| formula | space group | system | method | remark | result | lab value |
|---|---|---|---|---|---|---|
| Cr2WNb | #225 | constrained to the VWCr2 lattice | DFT (LDA) | - | density of states within about 0.2 eV of the Fermi level 0.593 states/eV per atom; mean Fermi velocity 5.474 10⁵ m/s; largest spin moment on one atom 0.000 μB | - |
| Mo4WNb3 | #123 | - | HISS | - | density of states within about 0.2 eV of the Fermi level 0.436 states/eV per atom | - |
| FeB | #63 | - | hybrid DFT (HSE06) | doubtful: the run may have ended in a false, metastable or unconverged electronic or spin state | density of states within about 0.2 eV of the Fermi level 0.300 states/eV per atom; spin polarisation near the Fermi level -15.94 %; largest spin moment on one atom 2.825 μB | FeB (Pnma): ordered moment 1.1 μB (for Fe, 4 K, magnetisation) |
| Ni2TaAs2 | #164 | - | vdW-DF-cx | - | density of states within about 0.2 eV of the Fermi level 0.455 states/eV per atom | - |
| ZrHf2Se4Te2 | #156 | - | r²SCAN+rVV10 | - | density of states within about 0.2 eV of the Fermi level 0.144 states/eV per atom | - |
| LiAgRh4 | #47 | sheared by +3.6% between the [010] and [001] axes | HISS+SOC | - | density of states within about 0.2 eV of the Fermi level 0.531 states/eV per atom; energy relative to the unstrained cell 5.396 meV/atom; shear stress 3.432 GPa | - |
| BiHfTi2 | #123 | constrained to the Ti2TaBi lattice | DFT (r2SCAN) | - | density of states within about 0.2 eV of the Fermi level 0.972 states/eV per atom; mean Fermi velocity 2.645 10⁵ m/s | - |
| AlNiRuTi | #216 | constrained to the TiFeNiAl lattice | DFT (r2SCAN) | - | density of states within about 0.2 eV of the Fermi level 0.559 states/eV per atom; mean Fermi velocity 3.575 10⁵ m/s; spin polarisation near the Fermi level 9.48 %; largest spin moment on one atom 0.406 μB | - |